Calculated properties

formula	space group	system	method	atomic volume [Å³/atom]	measured
In₃PAsSb	P3m1	-	PET-OMAD-S (machine-learned potential)	29.2	-
ScTaIn₂As₂	F222	(001) biaxial strain, ε = +0.75%	PW91	20.2	-
SiGe₂N₄	Pm	-	MACE-MPA-0 (machine-learned potential)	11.9	-
CaF₂	Fm3̄m	(001) biaxial strain, ε = -3%	PBEsol	12.8	unstrained CaF2 (Fm-3m): volume = 13.59 Å³/atom (298 K, diffraction)
PdPtOTe	Pmm2	-	PBEsol	18.5	-
β-NiAl	-	+2% strain applied along the [110] axis	PBEsol	11.8	unstrained NiAl (Pm-3m): volume = 11.96 Å³/atom (diffraction)
LuF₃	P3̄m1	-3.6% strain applied along the [0001] axis	r2SCAN	13.5	-
Sn₂STe	Cm	-	r2SCAN	29.2	-
CdZnSSe	Cm	(010) biaxial strain, ε = -1.5%	Stillinger-Weber (force field)	23.3	-
ZrMoMn₂Ru₄	R3̄m	(0001) biaxial strain, ε = +1.5%	PBEsol	14.7	-
SnSi7C8	R3m	-	PET-MAD-S 1.6 (machine-learned potential)	11.1	-
gamma-TiAl	-	-	vdW-DF-cx	16.1	-